Computed values

Calculations on MgCd2WO6 (space group #146) (at 2.5 GPa) with MACE-MPA-0+D3(BJ) (machine-learned potential) (remark: doubtful) yield an average volume per atom of 11.7 Å³ per atom.
With LDA, we obtain for Mg4ZnCdS6 (space group #12) (at 10 GPa) an average volume per atom of 15.7 Å³ per atom.
With PBEsol, we obtain for In5PAs4 (space group #44) an average volume per atom of 27.7 Å³ per atom.
With r2SCAN, we obtain for SrCa3S4 (space group #123) an average volume per atom of 24.3 Å³ per atom.
Calculations on PtS (space group #131) (-2.4% isotropic strain within the (110) plane) with SCAN+rVV10 yield an average volume per atom of 17.9 Å³ per atom. When unstrained PtS (P42/mmc) is measured, the volume is 18.36 Å³/atom (diffraction).
With r²SCAN+D3(BJ)-ATM, we obtain for InGa4P3Sb2 (space group #160) (-1.5% isotropic strain within the (0001) plane) an average volume per atom of 23.9 Å³ per atom.
With PET-MAD-S 1.6 (machine-learned potential), we obtain for BeTe (space group #136) an average volume per atom of 23.8 Å³ per atom.
Calculations on PtCuAl6 (space group P4/mmm) with OFR2 yield an average volume per atom of 14.7 Å³ per atom.
With HISS, we obtain for Ni2Li (space group #164) (remark: doubtful) an average volume per atom of 11.8 Å³ per atom.
Calculations on SrEuIr4Ge4 (space group #65) with MACE-MPA-0 (machine-learned potential) yield an average volume per atom of 19.3 Å³ per atom.
Calculations on Ga6P4AsSb (space group #156) with HISS yield an average volume per atom of 21.7 Å³ per atom.
With r2SCAN, we obtain for Mg2La2Ag2Si3Ge (space group #5) an average volume per atom of 20.7 Å³ per atom.
With PBEsol, we obtain for Rb4Au4Se2TeS (space group #44) an average volume per atom of 32.6 Å³ per atom.
Calculations on Pt2Rh (space group #164) with PBEsol yield an average volume per atom of 14.5 Å³ per atom.
With CHGNet 0.3.0 (machine-learned potential), we obtain for Ti6SeO5 (space group P-62m) (+1% biaxial strain in the (10-10) plane) an average volume per atom of 11.1 Å³ per atom.
With PBEsol, we obtain for AgMnInTe3 (space group #1) (+1.5% isotropic strain within the (100) plane) an average volume per atom of 31.9 Å³ per atom.
With HISS, we obtain for KLi2F3 (space group #71) (-0.8% isotropic strain within the (010) plane) an average volume per atom of 11.4 Å³ per atom.
With PET-MAD-S 1.6 (machine-learned potential), we obtain for Al2WO6 (space group #162) (at 7.5 GPa) an average volume per atom of 9.1 Å³ per atom.
With r2SCAN, we obtain for Y3Sc2Ga2N7 (space group #166) an average volume per atom of 12.2 Å³ per atom.
Calculations on Ga2SbBi (space group #122) with PBEsol yield an average volume per atom of 30.1 Å³ per atom.
Calculations on RuIrNi2Si8 (space group P4/mmm) with LDA yield an average volume per atom of 13.8 Å³ per atom.
With PBEsol, we obtain for Mg4ZnO5 (space group #160) an average volume per atom of 11.9 Å³ per atom.
Calculations on Nb2Pt (space group #140) (+1.6% isotropic strain within the (001) plane) with PET-MAD-S 1.6 (machine-learned potential) yield an average volume per atom of 18.1 Å³ per atom.
With r²SCAN+rVV10, we obtain for Sc3Ni6ZnIn2 (space group #71) an average volume per atom of 14.3 Å³ per atom.